DFT results

## demicheleite-(Cl) (BiSCl)
r²SCAN+D3(BJ)+SOC results
calculated widest gap near the Fermi level: 1.614 eV
calculated gap between filled and empty levels: 1.614 eV
measured: band gap = 1.89 eV (experimental value quoted from Springer Materials)

## NaCaClBr2 (Cmcm)
TASK results
calculated widest gap near the Fermi level: 6.363 eV
calculated gap between filled and empty levels: 6.363 eV

## CrBO4 (I-4)
HSE06 results
remark: doubtful
calculated widest gap near the Fermi level: 2.438 eV

## lithium niobate-type ZnGeO3
DD-r²SCANH results
calculated widest gap near the Fermi level: 4.716 eV
calculated gap between filled and empty levels: 4.716 eV

## orthorhombic TiHfO4 (Pnc2), neutral point defect V_Hf, supercell of 24 atoms
PBEsol results
remark: doubtful
calculated widest gap near the Fermi level: 2.396 eV
measured: TiHfO4 (orthorhombic, Pbcn): optical gap = 3.42 eV (nanostructure, nanocrystalline sputtered film, allowed indirect transition, optical transmission)

## rhombohedral LaAlO3 (R-3c), Pd substituting for Al, 1 in 8
RS-DDH results
remark: doubtful: the run may have ended in a false, metastable or unconverged electronic or spin state
calculated widest gap near the Fermi level: 2.409 eV
calculated gap between filled and empty levels: 0.000 eV
largest spin moment on one atom: 0.710 μB
measured: undoped LaAlO3 (R-3c): band gap = 5.6 eV (single crystal, optical measurement)

## triclinic GeSbF5 (P1), point defect As_Sb (site 2 of 2), 1 of 4 replaced
HSE06+D3(BJ) results
calculated widest gap near the Fermi level: 5.646 eV
calculated gap between filled and empty levels: 5.646 eV

## monoclinic Bi2Si2O7 (C2/m), point defect In_Si, 1 of 6 replaced
r²SCAN results
calculated widest gap near the Fermi level: 2.594 eV
calculated gap between filled and empty levels: 0.000 eV